Computed values

With r²SCAN+SOC, we obtain for orthorhombic Ti3ZrN4 (Pmmm, No. 47) an energy of formation of -1.90 eV/atom.
Calculations on hexagonal ZnLiLa2Si2 (P-6m2, No. 187) with MS2 (remark: doubtful: it includes the strain energy of another functional's geometry) yield an energy of formation of -0.53 eV/atom.
Calculations on NiZn2Si (I-4m2) (on the lattice of NiCu2Si) with PET-OMat-S (machine-learned potential) (remark: without LO-TO splitting) yield a top optical phonon of 318 cm-1.
With HSE06 hybrid DFT, we obtain for MgZn4S5 (R-3m) a calculated smallest direct gap of 1.535 eV.
With DSH, we obtain for tetragonal SnAlAgS4 (I-4, No. 82) (lattice fixed to that of AgAlSnSe4) a calculated band gap of 3.15 eV.
Calculations on Na2Ga2OSe3 (C2) with r²SCAN+D4 yield an energy of formation of -1.24 eV/atom.
Calculations on tetragonal CuZrMg2 (P4/mmm, No. 123) with r2SCAN meta-GGA yield a volume of 18.7 Å³/atom.
Calculations on MgCdZn2O4 (I-4m2) (+2% biaxial strain in the (001) plane) with r²SCAN+D3(BJ) yield a calculated band gap of 0.99 eV.
Calculations on cubic GaRuGe (F-43m, No. 216) with vdW-DF3-opt2 yield a volume of 16.9 Å³/atom.
With MS-PBEl, we obtain for hexagonal Al2Ti6P (P-62m, No. 189) an energy of formation of -0.57 eV/atom.
With DD-r²SCANH, we obtain for rhombohedral VCu3SSe3 (R3m, No. 160) a calculated smallest direct gap of 2.321 eV.
With HSE06 hybrid DFT, we obtain for monoclinic scandium niobate (C2/m, No. 12) a calculated band gap of 4.82 eV. In experiments on ScNbO4 (P2/c), the optical gap is 4.8 eV (from a fit with excitons, not a Tauc plot, at room temperature, by diffuse reflectance, on a powder).
With r2SCAN meta-GGA, we obtain for tetragonal In3AuTi4 (P4/mmm, No. 123) a volume of 18.4 Å³/atom.
Calculations on MgScIrSn (F-43m) with HSE06 hybrid DFT yield a calculated band gap of 1.05 eV.
Calculations on monoclinic Pb2SrRb2Se4 (C2/m, No. 12) with DFT (PBEsol) yield a calculated smallest direct gap of 1.057 eV.
With DFT (PBEsol), we obtain for rhombohedral Sn3ZrS5Se3 (R3m, No. 160) an energy of formation of -0.61 eV/atom.